{"formula": "Cu2Ge", "sg": "Fm-3m", "xc": "HSE", "remark": "without LO-TO splitting", "highest-frequency Γ mode without LO–TO splitting [cm^-1]": 215}
{"formula": "MgLa2GeO6", "sg": "R-3", "xc": "LDA+U", "remark": "without LO-TO splitting", "highest-frequency Γ mode without LO–TO splitting [cm^-1]": 732}
{"formula": "gamma-InSe", "sg": "R3m", "case": "-2% uniaxial strain along [1-100]", "xc": "r²SCAN+D3(BJ)", "remark": "without LO-TO splitting", "highest-frequency Γ mode without LO–TO splitting [cm^-1]": 231, "experiment": "unstrained InSe (gamma (layered), R3m): highest zone-centre phonon 227 cm⁻¹ (Raman)"}
{"formula": "C49-titanium disilicide", "xc": "r²SCAN", "remark": "without LO-TO splitting", "highest-frequency Γ mode without LO–TO splitting [cm^-1]": 474}
{"formula": "Sr2PdTeO6", "sg": "C2/m", "xc": "GGA-PBEsol", "remark": "without LO-TO splitting", "highest-frequency Γ mode without LO–TO splitting [cm^-1]": 695}
{"formula": "half-Heusler LaPdBi", "xc": "PET-OMAD-S (machine-learned potential)", "remark": "without LO-TO splitting", "highest-frequency Γ mode without LO–TO splitting [cm^-1]": 123}
{"formula": "rhombohedral perovskite lanthanum aluminate", "case": "-4.5% (0001) biaxial strain", "xc": "SG4", "remark": "without LO-TO splitting", "highest-frequency Γ mode without LO–TO splitting [cm^-1]": 791}
{"formula": "HfIn2Zn", "sg": "I-4m2", "xc": "HISS", "remark": "without LO-TO splitting", "highest-frequency Γ mode without LO–TO splitting [cm^-1]": 179}
{"formula": "Mg5S4Te", "sg": "I-4m2", "xc": "HISS", "remark": "without LO-TO splitting", "highest-frequency Γ mode without LO–TO splitting [cm^-1]": 399}
{"formula": "ZrNi2P2", "sg": "I4/mmm", "xc": "GGA-PBEsol", "remark": "without LO-TO splitting", "highest-frequency Γ mode without LO–TO splitting [cm^-1]": 447}
{"formula": "zinc-blende gallium nitride", "sg": "F-43m", "xc": "GGA-PBEsol", "remark": "without LO-TO splitting", "highest-frequency Γ mode without LO–TO splitting [cm^-1]": 537, "experiment": "highest zone-centre phonon 552 cm⁻¹"}
{"formula": "Li2CdGeSe2S2", "sg": "P1", "xc": "r²SCAN", "remark": "without LO-TO splitting", "highest-frequency Γ mode without LO–TO splitting [cm^-1]": 385}
{"formula": "FeB (iron monoboride)", "sg": "Cmcm", "case": "under +4.5% shear between [100] and [001]", "xc": "r²SCAN", "remark": "without LO-TO splitting", "highest-frequency Γ mode without LO–TO splitting [cm^-1]": 826}
{"formula": "CoNi4", "sg": "Immm", "xc": "MEAM (force field)", "remark": "without LO-TO splitting", "highest-frequency Γ mode without LO–TO splitting [cm^-1]": 323}
{"formula": "Li3Ga", "sg": "Fm-3m", "case": "at p = 3 GPa", "xc": "PET-OMAD-S (machine-learned potential)", "remark": "without LO-TO splitting", "highest-frequency Γ mode without LO–TO splitting [cm^-1]": 418}
{"formula": "Al4Ga", "sg": "I4/m", "case": "lattice parameters set to Al4Si values", "xc": "LDA", "remark": "without LO-TO splitting", "highest-frequency Γ mode without LO–TO splitting [cm^-1]": 316}
{"formula": "Ag5BrI4", "sg": "I4/mmm", "case": "+1% (110) biaxial strain", "xc": "r²SCAN", "remark": "without LO-TO splitting", "highest-frequency Γ mode without LO–TO splitting [cm^-1]": 114}
{"formula": "Pb7Si3C4", "sg": "R3m", "xc": "GGA-PBEsol", "remark": "without LO-TO splitting", "highest-frequency Γ mode without LO–TO splitting [cm^-1]": 1438}
{"formula": "ScIn2AlN4", "sg": "I-4", "xc": "LDA", "remark": "without LO-TO splitting", "highest-frequency Γ mode without LO–TO splitting [cm^-1]": 667}
{"formula": "phenacite-type germanium nitride", "case": "at p = 5 GPa", "xc": "GGA-PBEsol", "remark": "without LO-TO splitting", "highest-frequency Γ mode without LO–TO splitting [cm^-1]": 919, "experiment": "Ge3N4 (Fd-3m) at ambient pressure: highest zone-centre phonon 856 cm⁻¹ (powder, Raman spectroscopy)"}
{"formula": "Sr2Ag2SeTeF2", "sg": "P4mm", "xc": "r²SCAN", "remark": "without LO-TO splitting", "highest-frequency Γ mode without LO–TO splitting [cm^-1]": 275}
{"formula": "Na2CdSiSe4", "sg": "I-4", "xc": "GGA-PBEsol", "remark": "without LO-TO splitting", "highest-frequency Γ mode without LO–TO splitting [cm^-1]": 412}
{"formula": "Ga2Al2BP5", "sg": "R3m", "xc": "PET-OMAD-S (machine-learned potential)", "remark": "without LO-TO splitting", "highest-frequency Γ mode without LO–TO splitting [cm^-1]": 711}
{"formula": "Ir2MnAl", "sg": "P4/mmm", "xc": "HSE03", "remark": "without LO-TO splitting", "highest-frequency Γ mode without LO–TO splitting [cm^-1]": 376}
{"formula": "Cu3AlNi2", "sg": "P3m1", "case": "lattice parameters set to Ru3AlNi2 values", "xc": "r²SCAN", "remark": "without LO-TO splitting", "highest-frequency Γ mode without LO–TO splitting [cm^-1]": 313}
{"formula": "Ag2WS4 (silver tungsten sulfide)", "sg": "I-42m", "case": "+3% [100] uniaxial strain", "xc": "LDA", "remark": "without LO-TO splitting", "highest-frequency Γ mode without LO–TO splitting [cm^-1]": 450}
{"formula": "Zr2AgAs4", "sg": "P-4m2", "xc": "r²SCAN", "remark": "without LO-TO splitting", "highest-frequency Γ mode without LO–TO splitting [cm^-1]": 225}
{"formula": "WRu2Ga", "sg": "P4/mmm", "xc": "PET-OMat-S (machine-learned potential)", "remark": "without LO-TO splitting", "highest-frequency Γ mode without LO–TO splitting [cm^-1]": 218}
{"formula": "Ca3Al2Te6", "sg": "R3", "case": "biaxially strained by -3% in the (0001) plane, cell otherwise fixed", "xc": "r²SCAN", "remark": "without LO-TO splitting", "highest-frequency Γ mode without LO–TO splitting [cm^-1]": 348}
{"formula": "ZrTa2W", "sg": "P4/mmm", "xc": "GGA-PBEsol", "remark": "without LO-TO splitting", "highest-frequency Γ mode without LO–TO splitting [cm^-1]": 191}
{"formula": "Ca2RhNiZn", "sg": "Imm2", "xc": "HSE", "remark": "without LO-TO splitting", "highest-frequency Γ mode without LO–TO splitting [cm^-1]": 210}
{"formula": "AcZn2VN4", "sg": "I-42m", "case": "-2% uniaxial strain along [001]", "xc": "GGA-PBEsol", "remark": "without LO-TO splitting", "highest-frequency Γ mode without LO–TO splitting [cm^-1]": 776}